Simulation summary

compound, symmetry, case, theory, result, observed
Au2In3Al, "Cmmm, #65", -, DFT (PBEsol), ρ 9.682 g/cm³; mean distance to the closest neighbouring atom 2.708 Å; a-axis length 9.152 Å; lattice constant b 12.81 Å; unit-cell parameter c 4.477 Å; average distance from the Au site to its 8 nearest neighbors 2.777 Å, -
fluorite silica, -, -, DFT (PBE), ρ 4.142 g/cm³; mean distance to the closest neighbouring atom 1.985 Å; a-axis length 4.584 Å; shortest distance between silicon and a neighbouring atom 1.985 Å, "SiO2 (amorphous, fused silica): density = 2.21 g/cm³ (298 K)"
NaWO2, "R-3m, #166", -, r2SCAN meta-GGA, ρ 9.660 g/cm³; mean distance to the closest neighbouring atom 2.178 Å; a-axis length 2.812 Å; unit-cell parameter c 17.99 Å; average distance from the W site to its 6 nearest neighbors 2.145 Å, -
Zn2Al2O5, "P63/mmc, #194", -, DFT (PBE), ρ 4.626 g/cm³; mean distance to the closest neighbouring atom 1.937 Å; a-axis length 3.116 Å; unit-cell parameter c 22.60 Å; mean first-shell distance ⟨R⟩ for the Al site 1.947 Å, -
NbMoN2, "P3m1, #156", -, DFT (PBEsol), ρ 7.338 g/cm³; mean distance to the closest neighbouring atom 1.951 Å; a-axis length 3.092 Å; unit-cell parameter c 5.928 Å; average distance from the Mo site to its 4 nearest neighbors 2.014 Å, -
MgCo6Ge6, P6/mmm, -, DFT (PBE), ρ 7.882 g/cm³; mean distance to the closest neighbouring atom 2.447 Å; a-axis length 5.066 Å; unit-cell parameter c 7.713 Å; average distance from the Mg site to its 20 nearest neighbors 3.047 Å, "a = 5.071, c = 7.745 Å (diffraction)"
LaPdIn, "P-62m, #189", -, DFT (PBE), ρ 8.121 g/cm³; mean distance to the closest neighbouring atom 2.982 Å; a-axis length 7.751 Å; unit-cell parameter c 4.246 Å; average distance from the Pd site to its 9 nearest neighbors 3.055 Å, "a = 7.738, c = 4.144 Å (hexagonal ZrNiAl-type, 300 K, powder XRD)"
Ca2BiNbO6, Amm2, -, r2SCAN meta-GGA, ρ 3.778 g/cm³; mean distance to the closest neighbouring atom 2.001 Å; a-axis length 7.421 Å; lattice constant b 5.958 Å; unit-cell parameter c 9.505 Å; average distance from the Ca site to its 11 nearest neighbors 3.113 Å, -
LiLu4AlSe8, "F-43m, #216", +1.2% isotropic strain within the (110) plane, DFT (PBEsol), ρ 6.348 g/cm³; mean distance to the closest neighbouring atom 2.553 Å; shortest bond length from Lu to its first coordination sphere 2.708 Å; maximum first-shell Lu–neighbour separation r_max 2.875 Å; out-of-plane strain ε_⊥ for the (110) orientation -1.058 %, -
fluorite-type CoSi2, Fm-3m, -1.6% biaxial strain in the (001) plane, DFT (PBEsol), ρ 5.156 g/cm³; mean distance to the closest neighbouring atom 2.293 Å; shortest bond length from Co to its first coordination sphere 2.293 Å; maximum first-shell Co–neighbour separation r_max 2.293 Å; out-of-plane strain ε_⊥ for the (001) orientation 2.155 %, unstrained CoSi2 (Fm-3m): density = 4.9 g/cm³ (300 K)
TiNbCN, R3m, -, r2SCAN meta-GGA, ρ 6.626 g/cm³; mean distance to the closest neighbouring atom 2.161 Å; a-axis length 3.081 Å; unit-cell parameter c 15.25 Å; average distance from the Nb site to its 6 nearest neighbors 2.212 Å, -
YCoGe5, "P4/mmm, #123", -, DFT (PBE), ρ 6.693 g/cm³; mean distance to the closest neighbouring atom 2.643 Å; a-axis length 4.241 Å; unit-cell parameter c 7.049 Å; mean first-shell distance ⟨R⟩ for the Ge site 2.793 Å, -
silicon carbide (SiC), "I212121, #24", -, r2SCAN meta-GGA, ρ 3.031 g/cm³; mean distance to the closest neighbouring atom 1.802 Å; a-axis length 4.378 Å; lattice constant b 4.476 Å; unit-cell parameter c 8.967 Å; average distance from the C site to its 4 nearest neighbors 1.802 Å, "SiC (6H, P63mc): density = 3.22 g/cm³ (ceramic, hot pressed, 92% 6H with minor other polytypes, minimal porosity)"
SnSiC2, "P-6m2, #187", -, rev-vdW-DF2, ρ 4.161 g/cm³; mean distance to the closest neighbouring atom 1.955 Å; a-axis length 3.385 Å; unit-cell parameter c 6.868 Å; average distance from the Sn site to its 3 nearest neighbors 1.955 Å, -
CdPdAl2, "Fm-3m, #225", -, DFT (PBE), ρ 6.732 g/cm³; mean distance to the closest neighbouring atom 2.796 Å; a-axis length 6.457 Å; average distance from the Cd site to its 8 nearest neighbors 2.796 Å, -
Lu2Si2O7, P21/m, -, r2SCAN meta-GGA, ρ 6.364 g/cm³; mean distance to the closest neighbouring atom 1.715 Å; a-axis length 5.005 Å; lattice constant b 7.900 Å; unit-cell parameter c 7.255 Å; interaxial angle β in the conventional cell 109.5 degrees, "Lu2Si2O7 (thortveitite type, monoclinic, C2/m): density = 6.23 g/cm³"
LaCeB6C6, "R3m, #160", -, DFT (PBEsol), ρ 5.127 g/cm³; mean distance to the closest neighbouring atom 1.674 Å; a-axis length 6.079 Å; unit-cell parameter c 12.63 Å; average distance from the Ce site to its 6 nearest neighbors 2.604 Å, -
CeAg2P2, "P4/nmm, #129", -, DFT (PBEsol), ρ 7.312 g/cm³; mean distance to the closest neighbouring atom 2.581 Å; a-axis length 4.434 Å; unit-cell parameter c 9.650 Å; mean first-shell distance ⟨R⟩ for the Ag site 2.518 Å, -
PdNiSi, "F-43m, #216", -, DFT (PBE), ρ 7.316 g/cm³; mean distance to the closest neighbouring atom 2.424 Å; a-axis length 5.598 Å; average distance from the Pd site to its 4 nearest neighbors 2.424 Å, -
InBAs2, "R3m, #160", -, r2SCAN meta-GGA, ρ 5.502 g/cm³; mean distance to the closest neighbouring atom 2.231 Å; a-axis length 3.838 Å; unit-cell parameter c 19.55 Å; average distance from the In site to its 4 nearest neighbors 2.551 Å, -
TaNbS5, "P2/m, #10", -, DFT (PBEsol), ρ 4.025 g/cm³; mean distance to the closest neighbouring atom 2.291 Å; a-axis length 5.975 Å; lattice constant b 3.902 Å; unit-cell parameter c 15.37 Å; interaxial angle β in the conventional cell 90.06 degrees, -
barium hafnium sulfide (BaHfS3), "P63/mmc, #194", -, DFT (PBE), ρ 5.328 g/cm³; mean distance to the closest neighbouring atom 2.728 Å; a-axis length 6.916 Å; unit-cell parameter c 6.200 Å; average distance from the Hf site to its 6 nearest neighbors 2.545 Å, -
Co3Ru2PtSi3, "Amm2, #38", -, DFT (PBEsol), ρ 9.543 g/cm³; mean distance to the closest neighbouring atom 2.357 Å; a-axis length 3.462 Å; lattice constant b 10.52 Å; unit-cell parameter c 6.290 Å; mean first-shell distance ⟨R⟩ for the Co site 2.593 Å, -
Cd4HgS5, "R3m, #160", -, DFT (PBEsol), ρ 5.394 g/cm³; mean distance to the closest neighbouring atom 2.529 Å; a-axis length 4.134 Å; unit-cell parameter c 50.57 Å; average distance from the S site to its 4 nearest neighbors 2.531 Å, "Cd4HgS5 (phase not stated): density = 5.492 g/cm³ (orthorhombic, X-ray density from lattice parameters)"
Hg2SbBr, P3m1, -, DFT (PBE), ρ 7.650 g/cm³; mean distance to the closest neighbouring atom 2.872 Å; a-axis length 4.425 Å; unit-cell parameter c 7.716 Å; average distance from the Sb site to its 6 nearest neighbors 2.977 Å, -
tungsten diselenide (WSe2), "Pnma, #62", -, rVV10, ρ 8.585 g/cm³; mean distance to the closest neighbouring atom 2.586 Å; a-axis length 6.001 Å; lattice constant b 3.353 Å; unit-cell parameter c 13.14 Å; average distance from the Se site to its 3 nearest neighbors 2.613 Å, "WSe2 (hexagonal, P63/mmc): density = 9.2 g/cm³ (298 K)"
NaTlTe2, I-4m2, -, r2SCAN meta-GGA, ρ 6.219 g/cm³; mean distance to the closest neighbouring atom 3.201 Å; a-axis length 3.574 Å; unit-cell parameter c 20.17 Å; average distance from the Na site to its 4 nearest neighbors 3.076 Å, -
WTaSeTe3, "Pm, #6", -, PBE+D3(BJ), ρ 9.612 g/cm³; mean distance to the closest neighbouring atom 2.707 Å; a-axis length 6.305 Å; lattice constant b 3.446 Å; unit-cell parameter c 13.15 Å; interaxial angle β in the conventional cell 90.08 degrees, -
Sr2SnPbO6, P4/mmm, -, DFT (PBEsol), ρ 6.942 g/cm³; mean distance to the closest neighbouring atom 2.218 Å; a-axis length 4.147 Å; unit-cell parameter c 8.307 Å; average distance from the Sn site to its 6 nearest neighbors 2.053 Å, -
CuBiSeCl2, "Cmcm, #63", -, r2SCAN+D3(BJ), ρ 6.197 g/cm³; mean distance to the closest neighbouring atom 2.612 Å; a-axis length 4.102 Å; lattice constant b 12.71 Å; unit-cell parameter c 8.683 Å; average distance from the Se site to its 2 nearest neighbors 2.325 Å, -
NbMoS3Se, "P3m1, #156", -, PBE+D3(BJ), ρ 5.419 g/cm³; mean distance to the closest neighbouring atom 2.455 Å; a-axis length 3.253 Å; unit-cell parameter c 12.17 Å; average distance from the Nb site to its 6 nearest neighbors 2.509 Å, -
HfWZr2Si4, "Pm, #6", -, DFT (PBEsol), ρ 8.425 g/cm³; mean distance to the closest neighbouring atom 2.542 Å; a-axis length 5.139 Å; lattice constant b 3.771 Å; unit-cell parameter c 6.685 Å; interaxial angle β in the conventional cell 91.12 degrees, -